Simulation summary

formula  space group  system  method  theoretical direct band gap [eV]  experiment
2H-SnS<sub>2</sub>  -  under 6 GPa  LAK  2.578  SnS2 (P-3m1) at ambient pressure: smallest direct gap 2.88 eV (optical measurement)
AlIn3O6  R3  +1.6% biaxial strain in the (0001) plane, other dimensions held  HSE03  2.743  -
rhombohedral YOF  R-3m, rhombohedral  -  GW (G0W0@PBEsol)  7.220  band gap 7.2 eV (powder)
zinc-blende SiGe  F-43m  -  HSEsol  2.576  -
In3Ga3WO12  R3  +2% biaxial strain in the (0001) plane, other dimensions held  HSE06@PBE  3.275  -
Te<sub>2</sub>As<sub>2</sub>S  C2/m, monoclinic  +2.4% biaxial (100) strain at constant perpendicular cell length  PBE0@PBE  1.337  -
WMoO<sub>6</sub>  Pmn2<sub>1</sub>, orthorhombic  -  HSE06@PBE  3.899  -
SiBr4  P21/c  +1% biaxial strain in the (100) plane  r²SCAN+D4  4.741  -
HfZr<sub>3</sub>O<sub>8</sub>  P1, triclinic  uniaxial [001] strain of -3%  PBE  3.792  -
Ge<sub>5</sub>SiN<sub>8</sub>  Pm, monoclinic  sheared by +3.6% between the [010] and [001] axes  WC  2.231  -
periclase (MgO)  -  +2.4% biaxial (111) strain at constant perpendicular cell length  RPBE  3.597  unstrained MgO (Fm-3m): band gap 7.8 eV (direct)
LiZnPO4  I-4  -1% uniaxial strain along [001]  HSE06@PBE  7.124  -
alpha-LiAlO<sub>2</sub>  -  +1% biaxial strain parallel to (0001)  GW (G0W0@PBE)  9.098  -
GaAlN<sub>2</sub>  P3m1, trigonal  uniaxial [0001] strain of -0.75%  HSE06@PBE  3.900  -
H2SeO3  P1  -  HSE06@PBE  6.187  -
InGa<sub>3</sub>Al<sub>2</sub>As<sub>6</sub>  P3m1, trigonal  -1% biaxial strain parallel to (11-20)  HSE06@PBE  1.004  -